Formula & Symmetry & Case & expt. & Method & Result \\
\hline
hexagonal La₃CuSnSe₇ & P6₃ & - & density = 6.1208 g/cm³ (hexagonal, calculated from X-ray cell) & r2SCAN & density 5.97 g cm⁻³; energy relative to the most stable decomposition products -32 meV/atom; cohesive energy 4.70 eV/atom \\
Na2PdH4 & I4/mmm & - & - & r²SCAN+rVV10 & mean atomic volume 12.7 Å^3/atom \\
CsCl-type CaPd & Pm-3m & compare: elements & - & LDA & DFT-LDA atomic volume 19.84 Å^3/atom; E_f (LDA) -0.667 eV/atom \\
hexagonal scandium monosulfide & P6₃/mmc & - & ScS (Fm-3m): superconducting temperature = 4.8 K (by specific heat, on a polycrystal) & isotropic Eliashberg theory in PBEsol & superconducting transition temperature from isotropic Eliashberg theory 0.0 K \\
PrZn2 & Imma & - & - & PBEsol, Reuss's bound at 300 K & PBEsol-calculated K_Reuss at room temperature 57.7 GPa \\
orthorhombic Y₃Co₃Ga₈ & Immm & - & - & r2SCAN & E_f -0.51 eV/atom \\
MgGeP2 & P-4m2 & - & - & derived from G0W0@r²SCAN (with r²SCAN's spin-orbit coupling added) & computed G0W0+SOC band-gap mismatch relative to a target of 1.7 eV 0.44 eV \\
γ-molybdenum monocarbide & - & - & MoC (phase not stated): electron–phonon coupling constant = 0.67 & linear response in PBEsol & λ 0.17 \\